Calculated properties

[r2SCAN] strontium manganese platinum germanide (Sr2MnPt4Ge3) [#115]: volume = 19.7 Å³/atom
[r2SCAN] Cr4 Ga1 Ge1 N2 [#187]: volume = 11.7 Å³/atom
[r2SCAN] MgMoB4 [Immm]: volume = 8.8 Å³/atom
[r2SCAN] TmIr2 intermetallic [#227]: volume = 17.4 Å³/atom; vs observed: volume = 17.42 Å³/atom (diffraction)
[r2SCAN] Sc8As3PS3 [R-3m]: volume = 20.0 Å³/atom
[r2SCAN] Nb2MnRh5 intermetallic [#55]: volume = 14.6 Å³/atom
[r2SCAN] Zr3TaPd12 intermetallic [#123]: volume = 15.8 Å³/atom
[r2SCAN+rVV10] Cl1 H2 K1 S1 [#51]: volume = 22.5 Å³/atom
[r2SCAN] ScTiGa [P4/nmm]: volume = 19.1 Å³/atom
[r2SCAN] S3 Si2 Te1 Y6 [#12]: volume = 24.0 Å³/atom
[r2SCAN+rVV10] calcium magnesium telluride (Ca5MgTe6) [#12]: volume = 31.0 Å³/atom
[r2SCAN+U+rVV10] Br1 I5 Mn2 [#6]: volume = 34.5 Å³/atom
[r2SCAN+U] LiAc4Ti3O12 [P-1]: volume = 12.8 Å³/atom
[r2SCAN+rVV10] Ba3In2SnBi6 [P-3m1]: volume = 36.5 Å³/atom
[r2SCAN+rVV10] barium indium antimonide (Ba2In2Sb3) [#12]: volume = 35.5 Å³/atom
[r2SCAN+rVV10] La5Te4S [I4/mmm]: volume = 32.1 Å³/atom